PBE run on CaMgF₄ [I4₁md] finished: ε∞ (isotropic average) = 2.060, directionally averaged long-wavelength refractive index = 1.435, linear birefringence (e-ray index minus o-ray index) = 0.025
r²SCAN+D3(BJ) run on ScGaAl₂N₄ [Pm] finished: ε∞ (isotropic average) = 5.113, directionally averaged long-wavelength refractive index = 2.261
PBEsol run on CsTlSnCl₆ [F-43m] finished: ε∞ (isotropic average) = 3.470, directionally averaged long-wavelength refractive index = 1.863, linear birefringence (e-ray index minus o-ray index) = 0.000
PBEsol run on Li₂AlGaTe₄ [I-4] finished: ε∞ (isotropic average) = 6.936, directionally averaged long-wavelength refractive index = 2.634
PBEsol run on Mg2Zn2Te3Se [R3m] (remark: doubtful) finished: ε∞ (isotropic average) = 7.118, directionally averaged long-wavelength refractive index = 2.668
PBE run on wolframite-type scandium tantalate [P2/c] finished: ε∞ (isotropic average) = 5.078, directionally averaged long-wavelength refractive index = 2.253
PBEsol run on rubidium tetrafluoroaluminate [P4/mbm] finished: ε∞ (isotropic average) = 2.105, directionally averaged long-wavelength refractive index = 1.451, linear birefringence (e-ray index minus o-ray index) = -0.013
PBE run on LuBiAl₂O₆ [R3] finished: ε∞ (isotropic average) = 5.153, directionally averaged long-wavelength refractive index = 2.270, linear birefringence (e-ray index minus o-ray index) = -0.017
PBE run on lithium orthogermanate [Cmcm] finished: ε∞ (isotropic average) = 2.962, directionally averaged long-wavelength refractive index = 1.721
PBE+D3(BJ) run on SnPb₃I₈ [P-3m1] finished: ε∞ (isotropic average) = 6.454, directionally averaged long-wavelength refractive index = 2.541
LDA run on Zn4SeS3 [P-43m] finished: ε∞ (isotropic average) = 6.435, directionally averaged long-wavelength refractive index = 2.537, linear birefringence (e-ray index minus o-ray index) = 0.000
PBEsol run on ordered K₀.₇₅Rb₀.₂₅H [Pm-3m] finished: ε∞ (isotropic average) = 2.878, directionally averaged long-wavelength refractive index = 1.696, linear birefringence (e-ray index minus o-ray index) = 0.000
PBE run on Sr₄H₄BrCl₃ [I4mm] finished: ε∞ (isotropic average) = 3.597, directionally averaged long-wavelength refractive index = 1.897, linear birefringence (e-ray index minus o-ray index) = -0.004
PBE run on Na3SbO4 [P2/c] finished: ε∞ (isotropic average) = 3.262, directionally averaged long-wavelength refractive index = 1.806
PBEsol run on ilmenite-type lithium tantalate finished: ε∞ (isotropic average) = 4.179, directionally averaged long-wavelength refractive index = 2.044, linear birefringence (e-ray index minus o-ray index) = -0.352 [lab value: LiTaO3 (R3c): electronic permittivity = 4.53 (single crystal, along c, 300 K, infrared reflectivity fit), refractive index = 2.1652 (single crystal, at 700 nm), size of the birefringence = 0.002 (stoichiometric, negative sign)]
PBEsol run on lithium bismuthide [Immm] (remark: doubtful) finished: ε∞ (isotropic average) = 12.62, directionally averaged long-wavelength refractive index = 3.552
r²SCAN+D3(BJ) run on ScGaY₂N₄ [Pm] finished: ε∞ (isotropic average) = 6.306, directionally averaged long-wavelength refractive index = 2.511
PBEsol run on Ca2AsCl [P3m1] finished: ε∞ (isotropic average) = 5.177, directionally averaged long-wavelength refractive index = 2.275
r2SCAN run on Al₂Ga₂P₃As [Cm] finished: ε∞ (isotropic average) = 8.605, directionally averaged long-wavelength refractive index = 2.933
PBEsol run on ordered Sc₀.₅In₀.₅N [R3m] finished: ε∞ (isotropic average) = 7.093, directionally averaged long-wavelength refractive index = 2.663
PBE run on MgZn2Si3N6 [P31m] (remark: doubtful) finished: ε∞ (isotropic average) = 5.449
PBEsol run on rock-salt LiCl [Fm-3m] finished: ε∞ (isotropic average) = 3.072, directionally averaged long-wavelength refractive index = 1.753, linear birefringence (e-ray index minus o-ray index) = 0.000 [lab value: electronic permittivity = 2.75, refractive index = 1.66 (rocksalt, single crystal)]
PBEsol run on PZT 50/50 [P4mm] finished: ε∞ (isotropic average) = 6.537, directionally averaged long-wavelength refractive index = 2.557, linear birefringence (e-ray index minus o-ray index) = -0.083 [lab value: PbZr0.5Ti0.5O3 (alloy, P4mm): refractive index = 2.54 (film, ellipsometry at 633 nm); PbZr0.5Ti0.5O3 (perovskite, P4mm): electronic permittivity = 5.64 (film, spectroscopic ellipsometry)]
PBE+D3(BJ) run on SeS2 [C2] finished: ε∞ (isotropic average) = 8.759, directionally averaged long-wavelength refractive index = 2.960